Calculated properties

compound  symmetry  case  functional  result  expt.
Al2SiO5  C2/c, no. 15  -  r²SCAN+D3(BJ)  computed band gap 6.90 eV  Al2SiO5 (Pnma): band gap 9.1 eV (single crystal, XPS valence edge plus core-level electron energy loss onset)
alpha-quartz SiO2  P3221  at 5 GPa  PBE  volume 11.9 Å³ per atom  SiO2 (P3221) at ambient pressure: volume 12.56 Å³/atom (298 K, diffraction)
Li7TaO6  R3  +3% uniaxial strain along [0001]  PET-MAD-S 1.6 (machine-learned potential)  volume 9.3 Å³ per atom  -
GeTe  -  sheet  HSE06@PBE  electron affinity 3.23 eV  -
Bi2O2Te  I4/mmm, no. 139  -  PBE  density 9.177 g/cm³; mean distance to the nearest neighbour 2.587 Å; lattice constant a 4.025 Å; lattice constant c 12.90 Å; mean distance from the Te site to its 20 nearest neighbours 3.713 Å  a = 3.98, c = 12.7 Å (tetragonal layered)
Cs3Sb2I9  P-3m1, no. 164  +2.4% biaxial strain in the (0001) plane, other dimensions held  HSE06@PBE  computed band gap 2.11 eV  unstrained Cs3Sb2I9 (2D layered, P-3m1): band gap 2.04 eV (approximate)
TaZrSi2  R-3m  -1% biaxial strain in the (0001) plane  PBEsol  density of states at the Fermi level 0.647 states/eV per atom; mean Fermi velocity 5.096 10⁵ m/s; energy relative to the unstrained cell 1.092 meV/atom; mean in-plane stress, positive in tension -1.150 GPa  -
AuGaO2  P4/mmm, no. 123  -  rVV10  mean Fermi velocity 1.953 10⁵ m/s  -